First-principles data

formula, space group, case, theory, result, expt.
Ca4YO4N, I4/mmm, -, "r²SCAN+rVV10 with independent particles and HSE06's gap, at long wavelengths", static birefringence Δn (IPA) 0.109; independent-particle refractive index in the long-wavelength limit 2.06, -
LiBa2CuTe4, #115, -, r²SCAN+rVV10, ρ 5.90 g/cc; energy relative to competing phases 66 meV per atom; cohesive energy per atom 3.75 eV per atom; density of states at the Fermi level 0.12 per eV per atom, -
InTiO3, P-31m, -, HSE06, magnetic moment per atom 0.00 μB per atom, -
LaCrO3, Pnma, -, HSE06, calculated lowest direct bandgap 4.44 eV, "optical gap = 3.4 eV (orthorhombic, optical measurement)"
chalcopyrite CdGeAs2, #122, "temperature: 300, grain: 50", Boltzmann equation in PET-MAD (on a structure that the potential relaxed and DFT didn't), "mean phonon thermal conductivity κph at room temperature from the Peierls-Boltzmann equation with a learned interatomic potential 8.20 W/m-K; lattice thermal conductivity (LTC) along the highest-LTC direction, MLFF-based BTE, 300 K 8.30 W/m-K; smallest principal value of the MLIP-based BTE lattice thermal conductivity tensor at room temperature 8.10 W/m-K; max-to-min anisotropy ratio of the phonon thermal conductivity at room temperature from BTE calculations with a machine-learned force field 1.03; average lattice thermal conductivity without isotope scattering at room temperature from the Boltzmann transport equation with a machine-learned interatomic potential 8.30 W/m-K; average phonon linewidth as a percentage of frequency at room temperature from a BTE calculation with a machine learning potential (MLP) 1.2 %", "thermal conductivity = 4.8 W/(m K) (chalcopyrite, 300 K)"
La2InAlH12, #148, "temperature: 300, bands: hse06, carriers: holes, doping: 19", "AMSET without the carriers' screening of phonons (r²SCAN's bands fitted to HSE06's, with spin-orbit coupling)", hole POP scattering rate at room temperature (undoped crystal) 18.7 per ps, -
LiRuGaAl, #216, -, PBE, ρ 6.16 g/cc; energy relative to competing phases 85 meV per atom; cohesive energy per atom 4.01 eV per atom; density of states at the Fermi level 0.40 per eV per atom, -
Mg4Al3Ge4, #12, -, r2SCAN, ρ 3.80 g/cc; energy relative to competing phases 130 meV per atom; cohesive energy per atom 3.09 eV per atom; density of states at the Fermi level 0.28 per eV per atom, -
CsSnF3, #160, -, r2SCAN, cell volume per atom 22.8 Å3/atom, "CsSnF3 (P21/c): volume = 22.72 Å³/atom (296 K, diffraction)"
CsNbSe3, #36, -, r²SCAN+rVV10, magnetic moment per atom 0.00 μB per atom, -
Ni2GaAl2Si, #122, -, r2SCAN, formation energy per atom -0.46 eV per atom, -
RbNb(PO4)2, #148, -, r2SCAN, calculated energy band gap 3.45 eV, -